Calculated properties

According to LDA, Nb3Co2Cu (No. 164) has a density of states N(E) averaged over approximately EF ± 0.2 eV of 0.868 states/eV per atom. At the r²SCAN level, SrMgGa3 (No. 119) (remark: without LO-TO splitting) shows a maximum zone-center phonon frequency (no LO-TO splitting) of 251 cm-1. According to GGA-PBEsol, BeCdSn2SbAs3 (Cm) has a lowest Γ-point phonon frequency excluding acoustic modes (imaginary reported as negative) of 49.99 cm-1. According to GGA-PBEsol, La3YS6 (P3m1) (-1% biaxial strain in the (11-20) plane) (remark: without LO-TO splitting) has a maximum zone-center phonon frequency (no LO-TO splitting) of 297 cm-1. At the MACE-MPA-0 (machine-learned potential) level, NiRuAl2 (No. 119) (remark: doubtful: the cell is unstable against strain in DFT) shows an elastic tensor component C11 of 186.3 GPa, an elastic tensor component C12 of 245.5 GPa, an elastic tensor component C13 of 120.8 GPa, an elastic tensor component C33 of 266.1 GPa and an elastic tensor component C44 of 72.98 GPa. According to optPBE-vdW, Nb3CON (Imm2) has a formation energy per atom of -1.3 eV atom⁻¹. At the GGA-PBEsol level, barium titanium oxide (No. 148) shows a highest Gamma-point phonon wavenumber of the calculated cell of 681.4 cm-1. According to GGA-PBEsol, HfZrGe2 (No. 166) (constrained to the HfTiGe2 lattice) has a density of states N(E) averaged over approximately EF ± 0.2 eV of 0.224 states/eV per atom, a ⟨vF⟩ of 4.879 10⁵ m/s, a direction-averaged Drude plasma frequency of 2.864 eV, a ħω_p,ab of 2.696 eV, a Drude plasma energy ħω_p along the c axis of 3.172 eV and a (ρλ)_avg over directions of 33.02 10⁻¹⁶ Ω m². At the LDA level, strontium gallate (No. 227) shows a harmonic mean of the directional hole effective masses of 2.601 m0. According to PET-OMat-S (machine-learned potential), Ga4As2BiP (No. 82) (-0.8% isotropic strain within the (110) plane) (remark: without LO-TO splitting) has a maximum zone-center phonon frequency (no LO-TO splitting) of 314 cm-1. According to PBEsol+D3(BJ)-ATM, BaSr2CaTe4 (No. 65) has a harmonic mean of the directional hole effective masses of 0.317 m0, a polycrystalline shear modulus in the Voigt-Reuss-Hill approximation of 23.04 GPa, an aggregate Young's modulus Y (VRH) of 57.91 GPa, a highest Gamma-point phonon wavenumber of the calculated cell of 188.0 cm-1, an enthalpy of mixing ΔH_mix from the Cmmm end members Ba3CaTe4 and Sr3CaTe4 of -6.285 meV per atom and a ν (Hill average) of 0.257. At the GGA-PBEsol level, Ca3PbF8 (No. 221) shows a computed Eg of 4.9 eV. At the GFN1-xTB (tight binding) level, Ag6Al (No. 12) (remark: doubtful: it relaxed to a cell whose proportions differ from the given one's by over 8%) shows a lowest Γ-point phonon frequency excluding acoustic modes (imaginary reported as negative) of 64.65 cm-1. At the rVV10 level, SrTa2Si2C (No. 123) (constrained to the SrMo2Si2C lattice) shows a density of states N(E) averaged over approximately EF ± 0.2 eV of 0.446 states/eV per atom. Measurements on PtAl2 (Fm-3m) find a volume of 17.20 Å³/atom (diffraction). At the LDA level, CaF2-type platinum dialuminide shows a cell volume per atom of 17 A^3/atom. At the HSE level, Cd2Zn3S3Se2 (No. 44) (+2% isotropic strain within the (010) plane) shows a computed lowest direct band-gap energy E_dir of 2.094 eV. According to PET-OMat-S (machine-learned potential), NbAgNi4 (No. 216) has a cell volume per atom of 13 A^3/atom. At the PET-OMat-S (machine-learned potential) level, Ta3MnRh4 (No. 139) shows an elastic tensor component C44 of 116.4 GPa, a ν (Hill average) of 0.313, a polycrystalline longitudinal sound velocity of 4.911 km/s, a S-wave velocity of the polycrystalline material of 2.561 km/s and a θD^el of 343.7 K. Experiment gives unstrained LaNi3Cu2 (Haucke compound, P6/mmm) a band gap of 0 eV (a metal, no gap). At the HISS level, LaNi3Cu2 (No. 191) (-2.4% isotropic strain within the (0001) plane) shows a computed Eg of 0.0 eV. At the GGA-PBEsol level, SnGe5 (No. 186) (remark: metallic, and in good metals electrons carry most of the heat; the lattice part leaves out scattering by electrons, so may be too high) shows a lowest Γ-point phonon frequency excluding acoustic modes (imaginary reported as negative) of 31.45 cm-1, a Tr(κL)/3 at 300 K of 20.18 W/m·K, a κph(300 K) perpendicular to the c axis of 23.43 W/m·K, a κph ∥ c at 300 K of 13.70 W/m·K and a lattice thermal conductivity (κxx + κyy + κzz)/3 at 300 K with one isotope per element of 22.01 W/m·K. According to HSE, Sc6CoNi3Zn2 (No. 107) ((001)-plane biaxial strain: +1.6%, cell clamped out of plane) has a density of states N(E) averaged over approximately EF ± 0.4 eV of 0.502 states/eV per atom, an E(ε) − E(0) of 6.256 meV per atom and an average in-plane stress (tensile positive) of 3.678 GPa. According to GGA-PBEsol, MgPdCuGa (No. 216) has an elastic tensor component C44 of 67.30 GPa and a ν (Hill average) of 0.369. According to HSE, ZnHgS2 (No. 156) (constrained to the ZnHgSe2 lattice) has an average nearest-neighbor distance of 2.527 Å and an avg. NN distance at the S site (4 neighbors) of 2.576 Å. According to r²SCAN, BaCaSr2Au8 (No. 12) has a formation energy per atom of -0.8 eV atom⁻¹. According to r²SCAN, ruthenium sesquisilicide (No. 194) has a formation energy per atom of -0.3 eV atom⁻¹. At the LDA level, Cd4Zn2Se2TeS3 (No. 1) (remark: doubtful: it includes the strain energy of another functional's geometry) shows a formation energy per atom of -0.6 eV atom⁻¹. At the HSE level, Rb2BaSnI6 (R3) shows a polycrystalline shear modulus in the Voigt-Reuss-Hill approximation of 4.23 GPa, an aggregate Young's modulus Y (VRH) of 11.49 GPa, an elastic tensor component C11 of 20.73 GPa, an elastic tensor component C12 of 12.76 GPa, an elastic tensor component C13 of 10.85 GPa and an elastic tensor component C33 of 14.15 GPa. At the BEEF-vdW level, Sn4SiGe5 (No. 160) shows a computed Eg of 0.0 eV. At the HISS level, Al3BN2P2 (P-4m2) shows a computed lowest direct band-gap energy E_dir of 1.588 eV. According to HSE, Mg3ZnO4 (No. 166) (-1.5% [0001] uniaxial strain) has a computed Eg of 5.3 eV. At the PBEsol+SOC level, CoB (P-6m2) (on the lattice of RuB) shows a total magnetic moment per atom of 0.2 μ_B/atom. At the PBEsol+SOC level, DyAu3Ga2 (No. 191) shows a max. atomic spin moment ms of 4.395 μ_B and a largest single-atom μ_orb (magnitude) of 2.641 μ_B.